Computed values

- trigonal ordered W0.5Mo0.5S1.5Se0.5 (P3m1, No. 156), +3% uniaxial deformation along [1-100], cell otherwise fixed: PBE+D3(BJ) calculated lowest direct band-gap energy E_dir 1.255 eV
- zinc-blende ZnS (F-43m, No. 216): DFT-PBEsol cell volume per atom 19.2 A^3/atom [experimental value: volume = 19.09 Å³/atom (diffraction)]